Simulation summary

PET-OMAD-S (machine-learned potential) predicts that AuZn$_{5}$ (P$\bar{6}$2m) (pressure: 5 GPa) (remark: without LO-TO splitting) has a top optical phonon of 221 cm⁻¹.
r2SCAN gives Co8Al3C (P422) (remark: without LO-TO splitting) a top optical phonon of 593 cm⁻¹.
HSE06 predicts that Ta$_{2}$W$_{4}$Ti (R$\bar{3}$m) (remark: without LO-TO splitting) has a top optical phonon of 280 cm⁻¹.
PBEsol gives MoNb$_{5}$N$_{6}$ (P$\bar{6}$2m) (remark: without LO-TO splitting) a top optical phonon of 651 cm⁻¹.
PET-OMat-S (machine-learned potential) predicts that CrCu4In (F-43m) (remark: without LO-TO splitting) has a top optical phonon of 323 cm⁻¹.
PBEsol predicts that LaCu$_{2}$InO$_{4}$ (P$\bar{3}$m1) (under biaxial strain of -3% in the (0001) plane) (remark: without LO-TO splitting) has a top optical phonon of 707 cm⁻¹.
PBEsol predicts that W$_{5}$Ru$_{3}$ (Cmmm) (remark: without LO-TO splitting) has a top optical phonon of 234 cm⁻¹.
PET-OMat-S+D3(BJ) (machine-learned potential) gives Ac$_{2}$O$_{3}$ (P$\bar{3}$m1) (pressure: 8 GPa) (remark: without LO-TO splitting) a top optical phonon of 455 cm⁻¹.
PBEsol gives wurtzite GaAs (P63mc) (-1.5% biaxial strain in the (11-20) plane) (remark: without LO-TO splitting) a top optical phonon of 276 cm⁻¹. In experiments on GaAs (P63mc), the highest zone-centre phonon is 267 cm⁻¹ (nanostructure, Raman scattering at room temperature).
PBEsol predicts that rock-salt TiN (Fm-3m) (+2% biaxial strain in the (111) plane, other dimensions held) (remark: without LO-TO splitting) has a top optical phonon of 496 cm⁻¹.
r2SCAN gives ordered Mg$_{0.5}$Cd$_{0.5}$Se (P4/mmm) (remark: without LO-TO splitting) a top optical phonon of 176 cm⁻¹.
PBEsol gives SiC (I212121) (remark: without LO-TO splitting) a top optical phonon of 864 cm⁻¹. When SiC (3-layer polytype, F-43m) is measured, the highest zone-centre phonon is 795 cm⁻¹ (Raman).
r2SCAN gives Mg$_{2}$Zn$_{3}$S$_{4}$Se (Imm2) (remark: without LO-TO splitting) a top optical phonon of 411 cm⁻¹.
r2SCAN predicts that Ag2CdVTe4 (I-42m) (remark: without LO-TO splitting) has a top optical phonon of 261 cm⁻¹.
HSE06+D3(BJ) gives 4Hb-TaS$_{2}$ (+1% equibiaxial strain in (0001), other strain components zero) (remark: without LO-TO splitting) a top optical phonon of 413 cm⁻¹. Experimentally, unstrained TaS2 (2H, P63/mmc) has a highest zone-centre phonon of 400 cm⁻¹ (Raman spectroscopy).
PET-OMAD-S (machine-learned potential) predicts that Mg$_{3}$Cu$_{2}$Tl (P4/mmm) (remark: without LO-TO splitting) has a top optical phonon of 271 cm⁻¹.